Computed values

γ-GaSe (R3m) (+1.5% biaxial strain in the (0001) plane) was studied in PBE+D3(BJ), where its calculated band gap equals 0.43 eV. In the lab, unstrained GaSe (R3m) shows a band gap of 2.1 eV (Photoluminescence).
K2O6BrCl (R3m) (uniaxial strain ε = +1.2% along [1-100]) was studied in DFT-PBEsol, where its mean transverse strain equals -0.420 %.
TaNbCo6 (P4/mmm) was studied in DFT-PBEsol, where its volume equals 11.5 Å³ per atom.
Within DFT-PBEsol, alpha-GeTe (R3m) (-0.8% biaxial strain in the (11-20) plane) is found to have an energy relative to the unstrained cell of 1.171 meV/atom and a mean in-plane stress, positive in tension of -0.839 GPa.
Within DFT (r2SCAN), PbVBO4 (Cmce) is found to have a largest spin moment on one atom of 1.870 μB.
Within DFT-PBE, Mg4PbSiO8 (F-43m) (remark: doubtful) is found to have a hole mass (harmonic mean over directions) of 3.621 m_e.
Within PET-OMAD-S (machine-learned potential), In3Ga2P3As2 (Imm2) is found to have an energy of formation of -0.24 eV per atom.
Within DFT-PBEsol, Mg5S3SeTe (R3m) is found to have a mean electron mass of 0.22 electron masses.
GaSi3 (Fm-3m) was studied in revPBE (remark: doubtful: it includes the strain energy of another functional's geometry), where its energy of formation equals 0.48 eV per atom.
Within AM05, Ta (Im-3m) (at 10 GPa) is found to have a density of states within about 0.2 eV of the Fermi level of 1.235 states/eV per atom, a mean Fermi velocity of 6.508 10⁵ m/s, a Drude plasma energy (mean over directions) of 9.547 eV and a resistivity times mean free path, ρλ (mean over directions) of 3.967 10⁻¹⁶ Ω m². As measured, Ta (Im-3m) at ambient pressure has a plasma energy of 6.2 eV.
Within PBE0, Ge3Si11 (R3m) (uniaxial strain ε = +0.5% along [0001]) is found to have a calculated band gap of 1.57 eV.
Within DFT-PBEsol, CoZnO2 (Cm) is found to have a largest spin moment on one atom of 2.273 μB.
CrAsO4 (Cmcm) was studied in DFT-PBEsol (remark: not the ground state), where its volume equals 11.1 Å³ per atom.
B2 SnSb was studied in SCAN, where its energy of formation equals 0.21 eV per atom.
Within PET-OMat-S (machine-learned potential), B3AlP2As2 (R3m) is found to have a volume of 14.7 Å³ per atom.
PbC (R-3m) was studied in PET-OMAD-S (machine-learned potential), where its energy of formation equals 0.99 eV per atom.